{"formula": "HfWSnS6", "sg": "#8", "xc": "DFT (LDA)", "remark": "doubtful: it includes the strain energy of another functional's geometry", "E_f [eV per atom]": -1.05}
{"formula": "CuPt2AgAl4", "sg": "Pmmm", "xc": "hybrid DFT (HSE06)", "E_f [eV per atom]": -0.62}
{"formula": "PbSi5", "sg": "#42", "case": "under uniaxial strain of -2% in the [100] direction", "xc": "SevenNet-0 (machine-learned potential)", "mean atomic volume [A^3/atom]": 25.4}
{"formula": "Li2BaNb2O7", "sg": "#139", "xc": "WC", "E_f [eV per atom]": -2.84}
{"formula": "Mg4NiPtS8", "sg": "#12", "case": "under uniaxial strain of -1.6% in the [100] direction", "xc": "DFT (LDA)", "theoretical VBM–CBM gap [eV]": 0.00}
{"formula": "GdAgO2", "sg": "#194", "xc": "SevenNet-l3i5 (machine-learned potential)", "compression modulus [GPa]": 103}
{"formula": "B6As5Sb", "sg": "#6", "xc": "hybrid DFT (HSE06)", "unit cell dimension a [Å]": 5.945, "lattice constant b [Å]": 3.428, "c [Å]": 8.401, "ρ_calc [g cm⁻³]": 5.444, "⟨d_NN⟩ [Å]": 2.072, "interaxial angle β in the conventional cell [°]": 90.03}
{"formula": "TiRuRhAl", "sg": "F-43m", "case": "+2.4% biaxial strain in the (110) plane", "xc": "DFT (LDA)", "density of states N(E) averaged over approximately E_F ± 0.2 eV [states/eV per atom]": 0.086, "energy difference ΔE with respect to the unstrained lattice [meV per atom]": 19.83, "mean biaxial stress (tension positive) [GPa]": 9.422}
{"formula": "TlSe-type InGaSe2", "sg": "I4/mcm", "case": "started as I4/mcm", "xc": "MACE-MPA-0 (machine-learned potential)", "mean atomic volume [A^3/atom]": 27.2}
{"formula": "Rb3TaSeTe3", "sg": "#160", "xc": "MVS", "m_h* (harmonic average over directions) [m_e]": 0.868}
{"formula": "bismuthinite (bismuth(III) sulfide)", "sg": "#62", "xc": "r²SCAN+D3(BJ)", "CBM effective mass [m_e]": 0.49, "observed": "electron mass = 0.76 m_e (polycrystal, 3.4e+19 carriers per cm³, 295 K)"}
{"formula": "CeZnPb", "sg": "#194", "xc": "DFT (PBEsol)", "remark": "doubtful", "density of states N(E) averaged over approximately E_F ± 0.2 eV [states/eV per atom]": 2.882}
{"formula": "MoSn2", "sg": "#70", "xc": "r²SCAN+rVV10", "E_f [eV per atom]": 0.01}
{"formula": "Be2Cd3SSe4", "sg": "#44", "xc": "DFT (PBEsol)", "m_h* (harmonic average over directions) [m_e]": 0.703, "polycrystalline shear modulus in the Voigt-Reuss-Hill approximation [GPa]": 24.89, "isotropic Young's modulus in the Voigt–Reuss–Hill (VRH) scheme [GPa]": 65.66, "Poisson's ratio ν_H in the Hill approximation": 0.319, "polycrystalline longitudinal sound velocity [km/s]": 4.246}
{"formula": "Ta3NbO6", "sg": "#2", "case": "+2.4% axial strain along [100] at fixed cross-section", "xc": "hybrid DFT (HSE06)", "theoretical lowest direct bandgap [eV]": 1.039}
{"formula": "C10H4Bi2S2", "sg": "P21/c", "case": "+1% biaxial strain in the (001) plane", "xc": "r²SCAN+D3(BJ)", "longest S–neighbour distance in the first coordination sphere [Å]": 1.743, "out-of-plane strain normal to (001) [%]": -0.420}
{"formula": "Mn2CoGe", "sg": "#216", "case": "under 16 GPa pressure", "xc": "DFT (r2SCAN)", "remark": "doubtful", "total magnetic moment per atom [μ_B/atom]": 0.75, "observed": "Mn2CoGe (F-43m) at ambient pressure: saturation moment per atom = 0.7475 μB (polycrystal, 5 K, SQUID)"}
{"formula": "C2H8CdI2N4Se2", "sg": "#14", "xc": "HSE06+D3", "mean atomic volume [A^3/atom]": 16.8}
{"formula": "Sn3As4", "sg": "#215", "xc": "MACE-MPA-0+D3(BJ) (machine-learned potential)", "wavenumber of the lowest-lying optical phonon at the Brillouin zone centre (negative if imaginary) [1/cm]": 49.78}
{"formula": "B-Ta2O5", "sg": "C2/c", "case": "+1.5% biaxial strain in the (001) plane", "xc": "r²SCAN0", "theoretical VBM–CBM gap [eV]": 5.63, "observed": "Ta2O5 (phase not stated): band gap = 4.0 eV (n-type)"}
{"formula": "CaY2Au2AgIn3", "sg": "#8", "xc": "r²SCAN+rVV10+SOC", "remark": "doubtful: it includes the strain energy of another functional's geometry", "E_f [eV per atom]": -0.76}
{"formula": "ZrTaN2", "sg": "#51", "xc": "DFT (PBEsol)", "mean atomic volume [A^3/atom]": 11.0}
{"formula": "LuVNO", "sg": "P4/mmm", "xc": "DFT (PBEsol)", "mean atomic volume [A^3/atom]": 11.3}
{"formula": "Ag2Te2Se", "sg": "#12", "xc": "AM05", "density of states N(E) averaged over approximately E_F ± 0.2 eV [states/eV per atom]": 0.550}
{"formula": "Sc2S2Se", "sg": "#160", "xc": "PET-OMAD-S+D3(BJ) (machine-learned potential)", "polycrystalline shear modulus in the Voigt-Reuss-Hill approximation [GPa]": 30.88, "isotropic Young's modulus in the Voigt–Reuss–Hill (VRH) scheme [GPa]": 76.19, "elastic stiffness constant C11 [GPa]": 119.2, "elastic stiffness constant C12 [GPa]": 26.32, "elastic stiffness constant C13 [GPa]": 19.90, "elastic stiffness constant C33 [GPa]": 72.13}
{"formula": "Zr4PtIn2Ga", "sg": "#107", "xc": "HSE03", "theoretical VBM–CBM gap [eV]": 0.00}
{"formula": "TaRhCu2", "sg": "#59", "xc": "SevenNet-l3i5 (machine-learned potential)", "wavenumber of the lowest-lying optical phonon at the Brillouin zone centre (negative if imaginary) [1/cm]": 65.85}
{"formula": "NaSbS2", "sg": "C2/c", "xc": "MACE-MPA-0 (machine-learned potential)", "polycrystalline shear modulus in the Voigt-Reuss-Hill approximation [GPa]": 14.48, "isotropic Young's modulus in the Voigt–Reuss–Hill (VRH) scheme [GPa]": 35.64, "Poisson's ratio ν_H in the Hill approximation": 0.231, "polycrystalline longitudinal sound velocity [km/s]": 3.457, "polycrystalline transverse sound velocity [km/s]": 2.045, "Debye temperature (elastic) [K]": 230.5}
{"formula": "1T-tantalum ditelluride", "sg": "#164", "xc": "BEEF-vdW", "density of states N(E) averaged over approximately E_F ± 0.2 eV [states/eV per atom]": 0.639, "mean carrier speed at the Fermi energy [10⁵ m/s]": 4.738, "ΔE relative to P63/mmc [meV per atom]": 8.08}
{"formula": "CsGeBiBr6", "sg": "#149", "xc": "hybrid DFT (HSE06)", "remark": "without LO-TO splitting", "highest phonon wavenumber at q = 0 (without LO–TO splitting) [1/cm]": 172}
{"formula": "Sr2Bi2S7", "sg": "Imma", "xc": "SevenNet-0 (machine-learned potential)", "mean atomic volume [A^3/atom]": 26.6}
{"formula": "HfTi3Sn2", "sg": "#164", "case": "ordering with P-3m1 symmetry, 43% of pairs unlike", "xc": "DFT (LDA)", "remark": "doubtful: it includes the strain energy of another functional's geometry", "E − E(P-6m2 ordering) [meV per atom]": -5.886}